Simulation summary

Task: estimate the r²SCAN result for Hf2RhZn (No. 225) (remark: doubtful).
Answer: V/N 17.6 Å³ per atom

Task: estimate the r²SCAN+D3(BJ) result for Al2NP (No. 115).
Answer: V/N 14.5 Å³ per atom

Task: estimate the PET-OMat-S (machine-learned potential) result for MgCaGe2P4 (I-4).
Answer: V/N 23.2 Å³ per atom

Q: What does optPBE-vdW give for C2HgN2 (I-42d)?
A: The V/N is 21.2 Å³ per atom.
As measured, C2HgN2 (I-42d) has a volume of 20.90 Å³/atom (diffraction).

Task: estimate the PET-MAD-S 1.6+D3(BJ) (machine-learned potential) result for CdI2-type HfS2.
Answer: V/N 22.4 Å³ per atom

Task: estimate the vdW-DF3-opt1 result for YGe2 (No. 11).
Answer: V/N 20.8 Å³ per atom

Q: What does LDA give for rock-salt TiN (Fm-3m)?
A: The V/N is 9.1 Å³ per atom.
In experiments on it, the volume is 9.51 Å³/atom (diffraction).

Q: What does PBEsol give for Sr2Sc2Si2O (No. 139)?
A: The V/N is 21.8 Å³ per atom.

Q: What does r²SCAN give for V6IrGe (No. 200)?
A: The V/N is 13.4 Å³ per atom.

Q: What does mBEEF give for rammelsbergite (NiAs2)?
A: The V/N is 15.8 Å³ per atom.
In experiments on it, the volume is 16.29 Å³/atom (diffraction).

Q: What does HSE06 give for Ti3B2 (No. 127)?
A: The V/N is 11.6 Å³ per atom.

Q: What does r²SCAN give for Au3GaAlSb5 (No. 160)?
A: The V/N is 29.1 Å³ per atom.

Q: What does PBEsol give for FrK4Br5 (Immm) (+2.4% uniaxial strain along [010])?
A: The V/N is 39.0 Å³ per atom.

Task: estimate the PBEsol result for CaMg2Al2Se6 (P1).
Answer: V/N 27.6 Å³ per atom

Task: estimate the vdW-DF3-opt2 result for Ba3Ca2Bi2O2 (No. 115).
Answer: V/N 30.2 Å³ per atom

Q: What does PBEsol give for MgZnO2 (No. 141)?
A: The V/N is 9.5 Å³ per atom.

Q: What does AM05 give for Al3NAs2 (I-4m2)?
A: The V/N is 17.7 Å³ per atom.

Task: estimate the HSE06 result for RbLiCd3O4 (Cm).
Answer: V/N 15.6 Å³ per atom

Task: estimate the rMS-RPBEl result for Hf2MnRu (Fm-3m).
Answer: V/N 16.1 Å³ per atom

Task: estimate the r²SCAN result for InGa2Sb3 (I-4m2) (at 1 GPa).
Answer: V/N 30.3 Å³ per atom

Q: What does PBEsol give for CuPdAs (P4/nmm)?
A: The V/N is 14.6 Å³ per atom.

Q: What does LDA give for half-Heusler LiCdP?
A: The V/N is 17.7 Å³ per atom.

Q: What does HISS give for CuSn4 (No. 68) (-1% uniaxial deformation along [010])?
A: The V/N is 23.6 Å³ per atom.

Task: estimate the r²SCAN+D4 result for LiSr2O6I (No. 148).
Answer: V/N 12.3 Å³ per atom